Computed values

triclinic CuAsBrCl6 [No. 1] was studied in HSE06 hybrid DFT, where its calculated smallest valence-to-conduction band separation at the same k-point equals 2.32 eV.

triclinic C18H13N3 [No. 2] was studied in HSE06 hybrid DFT, where its calculated smallest valence-to-conduction band separation at the same k-point equals 2.82 eV and its calculated band-gap energy (incl. SOC) equals 2.80 eV.

Within HSE06 hybrid DFT, monoclinic Co8O16As3 [No. 12] is found to have a calculated smallest valence-to-conduction band separation at the same k-point of 0.38 eV.

kirchhoffite (CsSi2BO6) was studied in HSE06 hybrid DFT, where its calculated smallest valence-to-conduction band separation at the same k-point equals 7.17 eV and its calculated band-gap energy (incl. SOC) equals 7.17 eV.

Within r2SCAN+rVV10, triclinic C14H8N2O9Ru3 [No. 2] is found to have a calculated smallest valence-to-conduction band separation at the same k-point of 2.63 eV.

monoclinic HgPbRb2O4 [No. 5] was studied in HSE06 hybrid DFT, where its calculated smallest valence-to-conduction band separation at the same k-point equals 2.82 eV, its calculated band-gap energy (incl. SOC) equals 2.38 eV and its calculated min. direct gap (incl. SOC) equals 2.84 eV.

Within r2SCAN+rVV10, tetragonal SnRb2I2Cl2 [No. 139] is found to have a calculated smallest valence-to-conduction band separation at the same k-point of 1.55 eV and a calculated band-gap energy (incl. SOC) of 1.38 eV.

cubic CrCaNaH6 [No. 216] was studied in HSE06 hybrid DFT, where its calculated smallest valence-to-conduction band separation at the same k-point equals 4.86 eV.

Within HSE06 hybrid DFT, orthorhombic EuNaAsS4 [No. 40] is found to have a calculated smallest valence-to-conduction band separation at the same k-point of 1.38 eV.

Within HSE06 hybrid DFT, tetragonal Ca4H6O [No. 137] is found to have a calculated smallest valence-to-conduction band separation at the same k-point of 4.18 eV and a calculated band-gap energy (incl. SOC) of 4.18 eV.

Experiment gives PbSbO2Br (alloy, I4/mmm) a band gap of 2.67 eV (UV/Vis diffuse reflectance). Within HSE06 hybrid DFT, orthorhombic PbSbO2Br [No. 63] is found to have a calculated smallest valence-to-conduction band separation at the same k-point of 2.83 eV, a calculated band-gap energy (incl. SOC) of 2.67 eV and a calculated min. direct gap (incl. SOC) of 2.67 eV.

Within GW (G0W0@r2SCAN), rhombohedral NbLi7O6 [No. 146] is found to have a calculated smallest valence-to-conduction band separation at the same k-point of 6.59 eV, a QP weight at the VBM of 0.77, a Z(CBM) of 0.80, a calculated band-gap energy (incl. SOC) of 6.36 eV and a calculated min. direct gap (incl. SOC) of 6.58 eV.